Calculated properties

PET-OMat-S (machine-learned potential) run on monoclinic hafnia in P21/c finished: volume = 11.7 Å³/atom [observed: volume = 11.53 Å³/atom (diffraction)]
GGA-PBEsol run on ordered Ga0.75Al0.25As in P-4m2 finished: K_0 = 70 GPa
GGA-PBEsol run on Ga2Al3PAs4 in I-4m2 finished: computed E_g = 1.12 eV
EAM (force field) run on α-Ti in P63/mmc finished: K_0 = 105 GPa [observed: bulk modulus = 104 GPa (293 K)]
GGA-PBEsol run on MoCrAlC in P63mc finished: formation energy per atom = -0.21 eV/atom
DFT-LDA run on SnC in P3m1 (remark: doubtful: it includes the strain energy of another functional's geometry) finished: formation energy per atom = 0.79 eV/atom
r2SCAN+rVV10 run on ordered Si0.5Ge0.5 in Imm2 (remark: doubtful: it includes the strain energy of another functional's geometry) finished: formation energy per atom = 0.02 eV/atom
HSE06@PBE run on wurtzite zinc selenide, under uniaxial strain of +0.5% in the [0001] direction finished: computed direct gap E_g,dir = 2.398 eV [observed: unstrained ZnSe (wurtzite, P63mc): band gap = 2.8 eV]
optB88-vdW run on NiAl2 in P-3m1, under uniaxial strain of -2.4% in the [0001] direction (remark: doubtful) finished: avg. Fermi velocity v_F = 6.006 10⁵ m/s
WC run on Cu3Ni in I4/mmm, +2% [100] uniaxial strain, lateral dimensions fixed (remark: doubtful: the average over energy may be far from the value at the Fermi level itself, and can even change the other way) finished: density of states within about 0.2 eV of the Fermi energy = 0.473 states/eV per atom
SCAN run on YGa3InN5 in Imm2 finished: CBM effective mass = 0.37 mₑ
vdW-DF-C09 run on AlN in P-6m2 finished: volume = 11.3 Å³/atom [observed: AlN (P63mc): volume = 10.43 Å³/atom (diffraction)]